Computed values

compound	space group	case	theory	remark	result	measured
tetragonal Hf2Zr3O10	I4/mmm	nitrogen replacing oxygen (site 3 of 3), x_N = 5%	rSCAN	-	calculated widest gap near the Fermi level 3.288 eV; calculated gap between filled and empty levels 0.000 eV	-
ZrSnSe4	-	two-dimensional crystal	GGA-PBEsol	-	lattice constant a 3.735 Å; lattice constant b 6.649 Å; height between the outermost atoms 3.191 Å	-
tetragonal hafnium silicon telluride	P4/nmm	(100)-oriented surface, d_slab = 3.7 Å	RPBE	-	work function 4.20 eV	-
rhombohedral Si4Ge3Sn	R3m	neutral vacant silicon site (site 3 of 4), cell size N_atoms = 32	RPBE	-	calculated gap between filled and empty levels 0.000 eV	-
monoclinic BST50	Cm	neutral vacant titanium site (site 1 of 2), cell size N_atoms = 30	revPBE	-	net spin moment of the cell 4 μB; largest spin moment on one atom 0.688 μB	-
geikielite (magnesium titanate)	R-3	antimony replacing titanium, 1/8 substitution	PBE+U	-	net spin moment of the cell 0.999 μB; largest spin moment on one atom 0.211 μB	-
L12 Ni3Fe	Pm-3m	(111)-oriented surface, d_slab = 6.0 Å	vdW-DF-C09	-	work function 5.08 eV	-
monoclinic Ge3Si3N8	C2	neutral vacant germanium site (site 2 of 2), cell size N_atoms = 28	GGA-PBE	-	net spin moment of the cell 4 μB; largest spin moment on one atom 0.248 μB	-
KI	Immm	Te substituting for I, under -2.25% of biaxial strain in the (110) plane, 1 in 16	GGA-PBEsol	-	substitution energy 2.88 eV	-
Ga3As2Sb	Imm2	(010) surface, 6.3 Å film	HSE06+D3(BJ)	-	calculated band gap 0.60 eV	-
ScPb2TaO6	Amm2	In substituting for Pb, 1 in 6	r²SCAN	-	calculated widest gap near the Fermi level 1.093 eV; calculated gap between filled and empty levels 0.737 eV	-
hexagonal Pt2Sn3	P6_3/mmc	-	r²SCAN	-	density of states within about 0.4 eV of the Fermi level 0.268 states/eV per atom	-
trigonal Zn6P3BrCl2	P31m	-	PBEsol+D3(BJ)	-	volume 21.6 Å³ per atom	-
orthorhombic CdAs	Pbca	(010)-oriented surface, d_slab = 11.7 Å	PBEsol+D3(BJ)	-	ionization potential 4.63 eV	-
HfZr2Sn3N8	C2/m	-	GGA-PBEsol	-	volume 13.3 Å³ per atom	-
tetragonal YCu2Ge2	I4/mmm	(100)-oriented surface, d_slab = 4.0 Å	PET-OMat-S (machine-learned potential)	-	surface energy 1.23 J/m²	-
monoclinic Pb3S2Se	C2/m	-	GGA-PBEsol	-	calculated smallest direct gap 0.390 eV	-
wurtzite cadmium telluride	P6_3mc	(11-20)-oriented surface, d_slab = 9.2 Å	LDA	doubtful: it includes the strain energy of another functional's geometry	surface energy 0.31 J/m²	-
monoclinic In3Ga3AsP5	Cm	-	PBE+D3(BJ)	-	hole mass (harmonic mean over directions) 0.133 m_e	-
InGaAlAs3	P3m1	(11-20) surface, 4.1 Å film	LDA	-	calculated smallest direct gap 1.722 eV	-
CrB-type ZrNi	-	-	GGA-PBE	-	energy of formation -0.47 eV per atom	formation enthalpy = -101 kJ/mol (give or take 0.016, by direct synthesis calorimetry)
3C-SiC	F-43m	B substituting for C, 1 in 27	vdW-DF-C09	doubtful: it includes the strain energy of another functional's geometry	substitution energy 2.24 eV	-
PtPb	P63/mmc	(10-10) surface, 7.5 Å film	GGA-PBEsol	-	work function 4.05 eV	-
ZnGePAs	R3m	(11-20) surface, 8.0 Å film	WC	-	ionization potential 4.86 eV	-